Simulation summary

W3Se4STe (space group Cm) by GFN1-xTB (tight binding) (remark: doubtful: it relaxed to a cell whose proportions differ from the given one's by over 8%) -> calculated energy gap 1.0 eV
KC$_{2}$N$_{2}$I (space group C2/m, no. 12), [010] axis strained by +2%, remaining dimensions unchanged by hybrid DFT (HSE06) -> calculated energy gap 5.9 eV
WCo3 (space group Pm-3n), spins alternating (111) planes by hybrid DFT (HSE06) -> calculated energy gap 0.0 eV
Ti3Re8Al (space group P3m1), +1.5% biaxial strain in the (0001) plane by DFT (r2SCAN) -> calculated energy gap 0.0 eV
BeCd3S2Se2 (space group R3m) by hybrid DFT (HSE06) -> calculated energy gap 1.8 eV
Cd2Hg3Se5 (space group R3m) by PBEsol0 -> calculated energy gap 0.7 eV
cubic ZnTe, +2.4% shear deformation between [110] and [001] by r2SCAN+SOC -> calculated energy gap 1.4 eV [measured: unstrained ZnTe (F-43m): band gap = 2.26 eV (298 K)]
LiAg$_{2}$Cl$_{3}$ (space group Cmmm, no. 65) by DD-RSH-CAM -> calculated energy gap 3.9 eV
InB$_{3}$N$_{2}$Sb$_{2}$ (space group Pmm2, no. 25) by hybrid DFT (HSE06) -> calculated energy gap 0.0 eV
LaIrSbO6 (space group P312) by MS1 -> calculated energy gap 0.0 eV
ordered W$_{0.25}$Mo$_{0.75}$S$_{0.5}$Te$_{1.5}$ (space group Imm2, no. 44), (010) biaxial strain, ε = +1.5% by rev-vdW-DF2 -> calculated energy gap 0.4 eV
C8H5BrN4 (space group P-1), at 3 GPa by HSE06+D3(BJ) -> calculated energy gap 3.5 eV
Ti$_{3}$Mo$_{2}$C$_{2}$N$_{3}$ (space group R3m, no. 160), at 4 GPa by DFT (LDA) -> calculated energy gap 0.0 eV
LaScO$_{3}$ (space group R-3c, no. 167) by hybrid DFT (HSE06) -> calculated energy gap 5.8 eV [measured: LaScO3 (Pnma): band gap = 6.0 eV (onset of optical conductivity)]
TaRuCoNi (space group Pmmm, no. 47) by SOGGA -> calculated energy gap 0.0 eV
C$_{8}$H$_{4}$N$_{2}$S$_{2}$ (space group P2$_{1}$/c, no. 14), at 2 GPa by DD-r2SCANH -> calculated energy gap 4.5 eV
Ge$_{3}$Si$_{6}$C (space group Imm2, no. 44), lattice fixed to that of Sn$_{3}$Si$_{6}$C by DFT (r2SCAN) -> calculated energy gap 0.0 eV
rhombohedral graphite (C) (space group R-3m), +0.5% uniaxial strain along [11-20] by DFT (LDA) -> calculated energy gap 0.0 eV [measured: unstrained C (diamond, Fd-3m): band gap = 5.4 eV (298 K)]
BaSrLaRuO$_{6}$ (space group F-43m, no. 216) by PBEsol+DMFT (remark: not the ground state) -> calculated energy gap 1.0 eV
Ga$_{2}$AlN$_{2}$Sb (space group Imm2, no. 44), lattice fixed to that of Ga$_{2}$AlN$_{2}$As by hybrid DFT (HSE06) -> calculated energy gap 0.0 eV
TiMo$_{2}$Pt$_{2}$Al$_{4}$ (space group C222, no. 21), at 4 GPa by HSE12s+SOC -> calculated energy gap 0.0 eV
CsAlTe$_{2}$ (space group Immm, no. 71), at 2 GPa by MS1 -> calculated energy gap 1.8 eV
ordered In$_{0.8}$Al$_{0.2}$P$_{0.6}$Sb$_{0.4}$ (space group I-4m2, no. 119) by r2SCANh -> calculated energy gap 1.1 eV
CoSiPt4 (space group Cmmm) by DFT (PBEsol) -> calculated energy gap 0.0 eV
ordered Cs$_{0.75}$Na$_{0.25}$Se (space group Immm, no. 71) by B1WC -> calculated energy gap 1.6 eV
Ni5Ge (space group C2/m) by vdW-DF2 -> calculated energy gap 0.0 eV
ZrPtS$_{4}$ (space group P2/m, no. 10) by HSE03+SOC -> calculated energy gap 1.4 eV
NbPdSi (space group Pnma, no. 62), (010) biaxial strain, ε = +2.4% by DFT (PBEsol) -> calculated energy gap 0.0 eV
C$_{10}$H$_{6}$Ga$_{2}$F$_{4}$N$_{4}$ (space group C2/m, no. 12), +3% uniaxial strain parallel to [001] by rVV10 -> calculated energy gap 3.7 eV
InAlB2P4 (space group P3m1), -4.5% biaxial strain in the (0001) plane, other dimensions held by hybrid DFT (HSE06) -> calculated energy gap 0.0 eV
CaTl$_{2}$Bi$_{2}$ (space group P6$_{3}$/mmc, no. 194) by DFT (r2SCAN) -> calculated energy gap 0.0 eV
AsCl5 (space group P21/c) by LC-ωPBE -> calculated energy gap 8.1 eV